* Cl₂ILa₂ (C2/m): r2SCAN+rVV10 volume 33.0 Å³ per atom
* BiCeKO₆Sr (F4̄3m): r2SCAN meta-GGA volume 15.7 Å³ per atom
* CrO3 (P4/nmm): r2SCAN+rVV10 volume 13.0 Å³ per atom; vs experimental value: CrO3 (Ama2): volume = 14.71 Å³/atom (diffraction)
* FeBrF (Cmmm): r2SCAN+rVV10 volume 17.2 Å³ per atom